Simulation summary

| Formula | Space group | Case | Method | Remark | Result | lab value |
|---|---|---|---|---|---|---|
| CdSn2ZnO4 | Imm2 | - | r2SCAN+D3(BJ) | - | mh* (harmonic average over directions) 0.623 m_e | - |
| In4P2AsSb | P-4m2 | - | MACE-MPA-0 (machine-learned potential) | - | atomic volume 29.6 Å^3/atom | - |
| InAlCO | P3m1 | +2.4% biaxial strain in the (0001) plane, other dimensions held | WC | - | theoretical VBM–CBM gap 0.00 eV | - |
| ordered Sn0.5Si0.5O2 | Cmmm, no. 65 | - | r2SCAN+D3(BJ)-ATM | - | G_Hill 141.9 GPa; E_Hill 360.9 GPa | - |
| cubic PbZrO3 | Pm-3m | started as Pmmm | GGA-PBE | - | theoretical VBM–CBM gap 2.41 eV | - |
| KYCu10 | P6/mmm, no. 191 | - | WC | - | theoretical VBM–CBM gap 0.00 eV | - |
| PtCu | P4/mmm, no. 123 | at 12 gigapascals | GGA-PBEsol | - | ΔV/V -4.647 % | - |
| TaSi2C2Sn | P3m1, no. 156 | - | rVV10 | - | density ρ 7.145 g/cm3; nearest-neighbor distance averaged over all atoms 2.085 Å; length of lattice vector a 3.115 Å; c 10.51 Å; average distance from the Ta site to the atoms in its nearest-neighbour shell 2.678 Å | - |
| CrFe2Si | Fm-3m | - | GGA-PBE | - | net spin moment 0.50 μ_B/atom | saturation moment per atom 0.5125 μB (polycrystal, 5 K, saturation magnetisation) |
| In5GaP6 | P-4m2 | - | PET-OMat-S+D3(BJ) (machine-learned potential) | - | atomic volume 24.6 Å^3/atom | - |
| TiSnS4 | P-3m1, no. 164 | - | PBE+D3(BJ) | without LO-TO splitting | ω_max(Γ) 373 cm-1 | - |
| ordered In0.5Ga0.5S0.25Se0.75 | R3m, no. 160 | +1.6% isotropic strain within the (0001) plane | PBE+D3(BJ) | - | energy difference ΔE with respect to the unstrained lattice 3.355 meV per atom; average in-plane normal stress (+ tensile, − compressive) 1.331 GPa | - |
| TiSe | Pm-3m, no. 221 | - | GGA-PBEsol | - | ΔHf -0.96 eV per atom | TiSe (phase not stated): formation enthalpy -222 kJ/mol (298.15 K, provisional value, uncertainty 42 kJ/mol, phase homogeneity range uncertain, calorimetry) |
| bct Sn | I4/mmm | - | DFT-LDA | - | atomic volume 25.7 Å^3/atom | volume 29.51 Å³/atom (diffraction) |
| ordered CoGe0.5Si0.5 | P21, no. 4 | - | GGA-PBE | - | min. Si–1NN distance 2.320 Å; maximum first-shell bond length around silicon 2.845 Å | - |
| Mg2ZnS2Se | Cm, no. 8 | - | DFT-LDA | doubtful | mh* (harmonic average over directions) 0.504 m_e | - |
| Cu2CaGeTe4 | I-42m, no. 121 | at 4 gigapascals | rVV10 | - | theoretical VBM–CBM gap 0.00 eV | - |
| ordered Ba0.5Sr0.5MnO3 | P-6m2, no. 187 | ε_[1-100] = +2.4%, uniaxial | GGA-PBE | not the ground state | maximum local spin moment 2.723 μ_B; energy difference ΔE with respect to the unstrained lattice 2.458 meV per atom; longitudinal stress in uniaxial tension (+) or compression (−) 2.522 GPa | - |
| Ca2BiNbO6 | I4/m, no. 87 | - | GGA-PBEsol | - | theoretical minimum vertical band gap 1.990 eV | - |
| ordered CdTe0.5Se0.5 | Cm, no. 8 | ε_[010] = -1.5%, uniaxial | bond-order (force field) | - | atomic volume 30.5 Å^3/atom | - |
| ordered Sn0.125Ge0.75Si0.125 | R3m, no. 160 | +1% isotropic strain within the (11-20) plane | GGA-PBEsol | - | (11-20) out-of-plane strain -0.520 % | - |
| VTe2 | - | sheet | WC | doubtful | density of states within about 0.2 eV of the Fermi energy 0.690 states/eV per atom; maximum local spin moment 0.510 μ_B | - |
| ordered HfSn0.5Si0.5O4 | I-4m2, no. 119 | -1.5% isotropic strain within the (001) plane | GGA-PBE | - | (001) out-of-plane strain 1.015 % | - |
| ordered Mg0.5Cd0.5Te | I-42d, no. 122 | ε_[001] = +3%, uniaxial | GGA-PBEsol | - | theoretical minimum vertical band gap 1.435 eV | - |
| MgZnO2 | R-3m | +1% uniaxial strain along [11-20] | PBEsol+D3 | - | energy difference ΔE with respect to the unstrained lattice 0.737 meV per atom; longitudinal stress in uniaxial tension (+) or compression (−) 2.422 GPa | - |
| halite (NaCl) | - | ε_[111] = +1.5%, uniaxial | HSE06@PBE | - | theoretical VBM–CBM gap 6.44 eV | unstrained NaCl (NaCl structure, Fm-3m): band gap 8.5 eV (approximate value) |
| TiMo2NiGe8 | Pm, no. 6 | biaxially strained by -3% in the (010) plane, cell otherwise fixed | GGA-PBE | - | density of states within about 0.4 eV of the Fermi energy 0.348 states/eV per atom; energy difference ΔE with respect to the unstrained lattice 29.45 meV per atom; average in-plane normal stress (+ tensile, − compressive) -10.16 GPa | - |
| AlB7P8 | P-6m2, no. 187 | at 4 gigapascals | PBE+D3(BJ) | - | length of lattice vector a 6.550 Å; c 6.292 Å; density ρ 2.490 g/cm3; nearest-neighbor distance averaged over all atoms 1.870 Å; min. Al–1NN distance 2.096 Å; maximum first-shell bond length around aluminum 2.096 Å | - |
| elpasolite Rb2NaScF6 | - | - | r2SCAN meta-GGA | - | density ρ 3.731 g/cm3; nearest-neighbor distance averaged over all atoms 2.248 Å; length of lattice vector a 8.564 Å; average distance from the Na site to its 6 nearest neighbors 2.259 Å | a = 8.61 Å (powder X-ray diffraction) |
| ordered In0.5Al0.5P | P-4m2, no. 115 | ε_[001] = +1%, uniaxial | r2SCAN meta-GGA | - | atomic volume 23.0 Å^3/atom | - |
| NbWS4 | - | two-dimensional (2D) nanosheet, under an in-plane biaxial strain of +4% | rSCAN | - | theoretical VBM–CBM gap 0.00 eV | - |
| NiZn | P-6m2, no. 187 | - | DFT-LDA | - | ΔHf -0.18 eV per atom | - |